Calculated properties

## InLiO [P4/mmm], neutral In-on-Li antisite, 24-atom cell
DFT-PBEsol results
average outward relaxation of the first-neighbor shell around the defect: 0.020 Å
max. displacement of host atoms: 0.084 Å

## pyrite-type PtBi2 [Pa-3], neutral Bi vacancy, 24-atom host supercell, Bi-rich regime
DFT (r2SCAN) results
remark: doubtful: it includes the strain energy of another functional's geometry
E_f: 1.92 eV

## InPS4 [I-4], Cd substitutional on In, 1/5 substitution
DFT-PBEsol results
length of lattice vector a: 5.627 Å
lattice parameter c: 8.978 Å
⟨d⟩ from the doped site to its 4 NNs: 2.533 Å
relative variation of the volume per atom: -0.605 %

## BiSbO2Br2 [Imma]
PBE+D3(BJ) results
conduction-band effective mass: 0.39 m_0

## (001)-oriented rutile VO2 surface, 7.0 Å slab
DFT-PBEsol results
surface energy σ: 1.45 J/m^2

## Zr3Si3N8 [R3], neutral N vacancy (next to 2 Si), vs. pure elements, 28 atoms/cell
DFT-PBEsol results
E_f: 3.74 eV

## tetragonal PbTiO3, Zr substitutional on Ti, 1/6 substitution
DFT-PBE results
length of lattice vector a: 3.882 Å
lattice parameter c: 4.734 Å
average distance from the dopant atom to the nearest neighboring atom: 1.925 Å
relative variation of the volume per atom: 1.504 %

## calcium palladium arsenide CaPd2As2 [I4/mmm], (100)-oriented surface, 8.6 Å slab
DFT (r2SCAN) results
remark: doubtful
density of electronic states g(E) within roughly 0.2 eV on either side of the Fermi level: 0.410 states/eV per atom

## Al2PAs [R3m], Ga substitutional on Al (next to 4 As), 1/16 substitution
PET-OMat-S (machine-learned potential) results
energy of substitution: 0.31 eV

## Rh-Sn compound RhSn [P213], (001)-oriented surface, 7.6 Å slab
optB88-vdW results
density of electronic states g(E) within roughly 0.2 eV on either side of the Fermi level: 0.596 states/eV per atom

## potassium carbide KC [Immm], (100)-oriented surface, 4.7 Å slab
HSE03 results
calculated E_g (direct): 3.466 eV

## bismuth telluride Bi2Te3 [R-3m], Pb substitutional on Bi, with 7.14% lead
PBE+D3(BJ) results
length of lattice vector a: 4.374 Å
lattice parameter c: 30.38 Å
⟨d⟩ from the doped site to its 6 NNs: 3.199 Å
relative variation of the volume per atom: -0.209 %

## tetragonal WO3 [P4/ncc], (100) surface, 13.4 Å film
BLYP results
E_vac − E_CBM: 7.42 eV
lab value: WO3 (P21/c): electron affinity = 6.4 eV

## gamma-GaSe, 2D form, 4-layer slab
HSE06@PBE results
remark: doubtful
ionization potential: 5.54 eV
lab value: GaSe (P-6m2): ionisation energy = 5.4 eV (ultraviolet photoemission in ultrahigh vacuum)

## HfZr2TiN4 [R3m], neutral B interstitial, 32-atom cell, from the pure elements
DFT-PBEsol results
E_f: 4.25 eV

## InGaAlP3 [P3m1], Si substituting for Al (site 1 of 2), 1 in 6
DFT-PBE results
remark: doubtful: it includes the strain energy of another functional's geometry
energy of substitution: 1.91 eV

## tungsten ruthenium oxide WRuO4 [Cmmm], (010)-oriented surface, 6.8 Å slab
PW91 results
density of electronic states g(E) within roughly 0.2 eV on either side of the Fermi level: 0.617 states/eV per atom

## LaYTaNbO8 [P2]
DFT-PBEsol results
directional harmonic mean hole mass ⟨1/m_h*⟩⁻¹: 1.855 m_0
alloy formation enthalpy from the P2 parent compounds LaYTa2O8 and LaYNb2O8: -0.464 meV/atom

## (001)-oriented CrB-type ZrNi surface, 4.1 Å slab
PW91 results
density of electronic states g(E) within roughly 0.2 eV on either side of the Fermi level: 1.062 states/eV per atom

## WMoSe3Te [C2/m]
MACE-MPA-0+D3(BJ) (machine-learned potential) results
modulus of rigidity (Hill average): 35.03 GPa
VRH Young's modulus: 88.68 GPa
polycrystalline Poisson's ratio ν (Hill average): 0.266

## MgZnO2 [Ima2], neutral O vacancy (next to 1 Mg and 3 Zn), 32-atom cell
PBE0@PBE results
calculated largest energy gap near the Fermi level: 3.105 eV
calculated HOMO-LUMO gap: 3.105 eV
lab value: MgZnO2 (alloy, P63mc): band gap = 4.5 eV (film)

## GaB3SbP3 [R3m]
DFT-PBEsol results
remark: doubtful: the k-mesh, or the interpolation on it, may be too coarse
modulus of rigidity (Hill average): 90.02 GPa
VRH Young's modulus: 216.1 GPa
polycrystalline Poisson's ratio ν (Hill average): 0.201
calculated Vickers hardness (empirical relation): 13.59 GPa
isotropic aggregate V_P: 7.407 km/s
isotropic aggregate V_S: 4.534 km/s

## (11-20)-oriented GaAlNP surface [R3m], 3.5 Å slab
MACE-MPA-0 (machine-learned potential) results
surface energy σ: 0.57 J/m^2

## calcium iodide CaI2 [Pnnm], neutral Ca self-interstitial, 24-atom host supercell, Ca-rich regime
AM05 results
E_f: 1.24 eV